Calculated properties

## MgSc2MoO6 (space group R3), neutral Sc-on-Mo antisite defect, calculated in a cell of 40 atoms
r²SCAN+rVV10 results
calculated widest band gap in the vicinity of the Fermi level: 2.311 eV
calculated gap between the highest occupied and lowest unoccupied levels: 0.000 eV

## cation-ordered rock-salt Li3NbO4, Y substitutional on Nb, sublattice concentration 1/4
HSE06 results
calculated widest band gap in the vicinity of the Fermi level: 3.811 eV
calculated gap between the highest occupied and lowest unoccupied levels: 0.682 eV
total spin moment per cell: 2 μ_B
highest spin magnetic moment among all atomic sites: 0.575 μ_B

## chalcopyrite CdSiP2, Sb substitutional on P, sublattice concentration 1/16
LDA results
calculated widest band gap in the vicinity of the Fermi level: 1.167 eV
calculated gap between the highest occupied and lowest unoccupied levels: 1.167 eV
observed: undoped CdSiP2 (chalcopyrite, I-42d): band gap 2.15 eV

## ZrNbNO3 (space group P2_1), neutral N monovacancy, calculated in a cell of 24 atoms
r²SCAN0 results
remark: doubtful
calculated widest band gap in the vicinity of the Fermi level: 2.048 eV

## Y3Sc2In3N8 (space group Cm)
r²SCAN results
calculated widest band gap in the vicinity of the Fermi level: 1.430 eV
calculated gap between the highest occupied and lowest unoccupied levels: 1.430 eV

## cinnabar CdTe (space group P3121)
TM results
calculated widest band gap in the vicinity of the Fermi level: 0.495 eV
calculated gap between the highest occupied and lowest unoccupied levels: 0.495 eV
observed: CdTe (F-43m): band gap 1.49 eV (300 K)

## WSTe, Sb substitutional on Te in a sheet, sublattice concentration 1/12
r²SCAN results
remark: doubtful: the cells may be in different spin or electronic states, so their differences needn't come from the stated change
calculated widest band gap in the vicinity of the Fermi level: 1.100 eV
calculated gap between the highest occupied and lowest unoccupied levels: 0.000 eV

## hexagonal Li3Sb (space group P63/mmc)
r²SCAN+rVV10 results
calculated widest band gap in the vicinity of the Fermi level: 0.772 eV
calculated gap between the highest occupied and lowest unoccupied levels: 0.772 eV
observed: band gap 1.0 eV (α, Na3As type, thermal gap, approximate)

## Al4PAs3 (space group P-4m2), Ge substitutional on P, sublattice concentration 1/4
TASK results
calculated widest band gap in the vicinity of the Fermi level: 1.909 eV
calculated gap between the highest occupied and lowest unoccupied levels: 0.000 eV

## ReI3 (space group P2_1/m), S substitutional on I (site 3 of 6), sublattice concentration 1/18
HSE06 results
calculated widest band gap in the vicinity of the Fermi level: 0.780 eV
calculated gap between the highest occupied and lowest unoccupied levels: 0.000 eV

## ZnSiO3 (space group R3m), Ga substitutional on Zn, sublattice concentration 1/7
HSE06 results
remark: doubtful: a hybrid seldom loses a moment, so this one has probably kept a false state from its start
calculated widest band gap in the vicinity of the Fermi level: 2.605 eV
calculated gap between the highest occupied and lowest unoccupied levels: 0.000 eV
total spin moment per cell: 0.000 μ_B
highest spin magnetic moment among all atomic sites: 0.000 μ_B

## In4Al3As7 (space group Imm2), S substitutional on As (next to 3 Al and 1 In), sublattice concentration 1/14
HSE06 results
calculated widest band gap in the vicinity of the Fermi level: 0.725 eV
calculated gap between the highest occupied and lowest unoccupied levels: 0.000 eV

## K2Cu3Se4O12 (space group P-1)
EV93 results
calculated widest band gap in the vicinity of the Fermi level: 2.328 eV
calculated gap between the highest occupied and lowest unoccupied levels: 0.495 eV

## InGa2P2Sb (space group Cm)
B3LYP results
calculated widest band gap in the vicinity of the Fermi level: 1.544 eV
calculated gap between the highest occupied and lowest unoccupied levels: 1.544 eV

## SiO2 (space group I-42d), Ga substitutional on Si, sublattice concentration 1/16
DD-RSH-CAM results
calculated widest band gap in the vicinity of the Fermi level: 7.729 eV
calculated gap between the highest occupied and lowest unoccupied levels: 2.303 eV
total spin moment per cell: 1 μ_B
highest spin magnetic moment among all atomic sites: 0.218 μ_B
observed: undoped SiO2 (amorphous, fused silica): band gap 9.0 eV (298 K)

## CuTa2O6 (space group Imm2), Co substituting for Cu, 1 in 4
PBE0 results
remark: doubtful
calculated widest band gap in the vicinity of the Fermi level: 3.441 eV
observed: undoped CuTa2O6 (phase not stated): band gap 2.4 eV

## CdZn3S3Se (space group P3m1), neutral interstitial O atom, calculated in a cell of 32 atoms
PBEsol results
calculated widest band gap in the vicinity of the Fermi level: 0.721 eV
calculated gap between the highest occupied and lowest unoccupied levels: 0.721 eV

## Hf3Zr2S6Se4 (space group P3m1)
r²SCAN+D3(BJ) results
calculated widest band gap in the vicinity of the Fermi level: 0.508 eV
calculated gap between the highest occupied and lowest unoccupied levels: 0.508 eV

## NaAlSe2 (space group C2/m)
DD-PBE0 results
calculated widest band gap in the vicinity of the Fermi level: 4.617 eV
calculated gap between the highest occupied and lowest unoccupied levels: 4.617 eV

## scheelite-type BaWO4 (space group I4_1/a), Mg substitutional on W, 25% Mg doping
HISS results
remark: doubtful: this method may have relaxed the cell to another structure than the given one
calculated widest band gap in the vicinity of the Fermi level: 4.179 eV
calculated gap between the highest occupied and lowest unoccupied levels: 4.179 eV
highest spin magnetic moment among all atomic sites: 0.839 μ_B

## Sn3O4 (space group P2_1/c), Co substitutional on Sn (6-fold site), sublattice concentration 1/12
HSE06 results
remark: doubtful: the moment doesn't fit the electron count, so bands are partly filled on this k-mesh
calculated widest band gap in the vicinity of the Fermi level: 1.283 eV
calculated gap between the highest occupied and lowest unoccupied levels: 0.000 eV
total spin moment per cell: 1.75 μ_B
highest spin magnetic moment among all atomic sites: 2.067 μ_B
observed: Sn3O4 (P21/c): band gap 2.61 eV (nanostructure, diffuse reflectance)

## SnS2 (space group R-3m)
rev-vdW-DF2 results
calculated widest band gap in the vicinity of the Fermi level: 1.279 eV
calculated gap between the highest occupied and lowest unoccupied levels: 1.279 eV
observed: SnS2 (CdI2 type, berndtite, P-3m1): band gap 2.2 eV

## Cd6S5Se (space group C2)
r²SCAN results
calculated widest band gap in the vicinity of the Fermi level: 1.434 eV
calculated gap between the highest occupied and lowest unoccupied levels: 1.434 eV

## VTe2H (space group R3m), Ti substitutional on vanadium, sublattice concentration 1/13
mTASK results
calculated widest band gap in the vicinity of the Fermi level: 1.058 eV
calculated gap between the highest occupied and lowest unoccupied levels: 0.000 eV